{"compound": "hexagonal GaInO3", "system": "+2% biaxial strain in the (0001) plane", "method": "mBJ", "harmonic mean of the directional hole effective masses [m₀]": 1.862}
{"compound": "TaMoIn6 intermetallic", "space_group": "P4/mmm, No. 123", "method": "SevenNet-l3i5 (machine-learned potential)", "remark": "without LO-TO splitting", "highest-frequency Γ mode without LO–TO splitting [cm-1]": 148}
{"compound": "Pb4SSeTe2", "space_group": "Pm, No. 6", "method": "r2SCAN+rVV10", "remark": "doubtful", "harmonic mean of the directional hole effective masses [m₀]": 0.165}
{"compound": "MgAu2Al intermetallic", "space_group": "P6_3/mmc, No. 194", "method": "DFT-r2SCAN", "remark": "doubtful: the k-mesh, or the interpolation on it, may be too coarse", "density of states N(E) averaged over approximately EF ± 0.2 eV [states/eV per atom]": 0.200}
{"compound": "PdPt2Ni intermetallic", "space_group": "Pmmm, No. 47", "system": "-2.4% uniaxial strain along [010]", "method": "DFT-PBE", "first-shell Pd bond distance (max.) [angstrom]": 2.806, "⟨ε⊥⟩ [%]": 1.005}
{"compound": "fcc Sn", "method": "GFN1-xTB (tight binding)", "energy per atom referenced to the P63/mmc structure [meV atom⁻¹]": -1253}
{"compound": "TiGe", "space_group": "P63mc", "system": "on the lattice of SnGe", "method": "MACE-MPA-0 (machine-learned potential)", "min. optical phonon freq. at Γ (imag. as negative) [cm-1]": 50.69}
{"compound": "zirconium tin platinum selenide ZrSn2PtSe8", "system": "isolated sheet, +1.5% biaxial strain in its plane", "method": "PBE0@PBE", "theoretical band gap [eV]": 1.60}
{"compound": "palladium chromium oxide PdCrO2", "space_group": "C2/m, No. 12", "system": "-2.25% biaxial strain in the (010) plane", "method": "DFT-PBE", "remark": "doubtful", "elastic strain energy [meV atom⁻¹]": 14.73}
{"compound": "tetragonal CsO2", "space_group": "I4/mmm, No. 139", "method": "DFT (LDA)", "V/N [Å³ per atom]": 20.9, "observed": "volume 24.55 Å³/atom (diffraction)"}
{"compound": "Ge3N8Si2Sn", "space_group": "Pm, No. 6", "system": "+1.5% uniaxial strain along [100], other dimensions held", "method": "DFT-PBE", "average electron effective mass [m₀]": 0.28}
{"compound": "MgPd6Au", "space_group": "P4/mmm", "method": "EAM (force field)", "K0 [GPa]": 151}
{"compound": "K3Li3Bi2 intermetallic", "space_group": "P-6m2, No. 187", "method": "PET-OMat-S (machine-learned potential)", "second-order elastic constant C11 [GPa]": -2.29, "second-order elastic constant C12 [GPa]": 43.65, "second-order elastic constant C13 [GPa]": 6.89, "second-order elastic constant C33 [GPa]": 23.67, "second-order elastic constant C44 [GPa]": 2.69}
{"compound": "AlAs2Ga2InP2", "space_group": "Pm, No. 6", "method": "DFT-PBEsol", "harmonic mean of the directional hole effective masses [m₀]": 0.196}
{"compound": "tungsten rhenium telluride WReTe4", "space_group": "P-6m2, No. 187", "method": "DFT (LDA)", "remark": "doubtful: it includes the strain energy of another functional's geometry", "formation energy per atom [eV per atom]": 0.07}
{"compound": "Al3AsP2", "space_group": "P3m1, No. 156", "method": "DFT (LDA)", "V/N [Å³ per atom]": 20.9}